Simulation summary

Compound; Space group; System; measured; Theory; Remark; Result
cubic RaSrCaFeSe₆; F4̄3m; -; -; r²SCAN+rVV10; -; net magnetic moment μ 0.4 μB/atom
cubic Y₃TiN; Pm3̄m; -; -; r²SCAN; doubtful; ΔH_f -0.7 eV/atom
cubic Ni₂CuIn; Fm3̄m; -; -; PET-OMat-S (machine-learned potential); -; volume 13 Å3/atom
WSe2; R-3m; -; WSe2 (P63/mmc): volume = 20.26 Å³/atom (diffraction); r²SCAN+rVV10; -; volume 21 Å3/atom
hexagonal W₂TiSe₆; P6̄m2; -; -; rVV10; -; volume 22 Å3/atom
CaGd3Cd12; P-6m2; -; -; HSE06; -; "DOS near E_F (about ±0.4 eV) 0.425 states/eV per atom; spin polarisation in the vicinity of the Fermi level -9.61 %; maximum site-projected spin moment 7.302 μB"
orthorhombic Cs₃NbO₄; Imm2; -; -; PET-MAD-S 1.6+D3(BJ) (machine-learned potential); -; volume 25 Å3/atom
monoclinic C₂HgN₂Se₂; C2/m; at 0.5 GPa; -; rev-vdW-DF2; -; orientationally averaged effective hole mass (harmonic average) 0.924 m_0
monoclinic Na₅NpO₆; C2/m; +1.5% equibiaxial strain in (100); -; PBEsol+D3(BJ)+SOC; -; "strain energy per atom 2.251 meV atom⁻¹; average in-plane stress (tensile positive) 1.912 GPa"
W3BC3; Imm2; -; -; BEEF-vdW; -; ΔH_f 0.8 eV/atom
monoclinic CsUO₃Br; P2₁/m; +3% [010] uniaxial strain, lateral dimensions fixed; -; HSE06; -; calculated energy band gap 3.5 eV
Mo2C; Pbcn; +1.5% biaxial strain in the (100) plane; -; MACE-MPA-0 (machine-learned potential); -; volume 13 Å3/atom